DFT results

With r2SCAN+SOC, we obtain for intermetallic Sr$_{2}$Ag$_{3}$In (#8) (at 2 GPa) a density of states within about 0.2 eV of the Fermi level of 0.559 states/eV per atom.
With r2SCAN+SOC, we obtain for Ca$_{2}$Ge$_{3}$Ru$_{4}$SiSr$_{2}$ (#107) a volume of 21.8 Å³ per atom.
As measured, HfPtSi (Pnma) has a volume of 15.91 Å³/atom (diffraction). Calculations on the hafnium platinum silicide HfPtSi (#44) with PET-OMAD-S (machine-learned potential) yield a volume of 16.2 Å³ per atom.
Calculations on Al$_{2}$As$_{2}$GaSb (#44) (+3.6% biaxial strain in the (010) plane) with ωB97X yield a calculated band gap of 5.29 eV.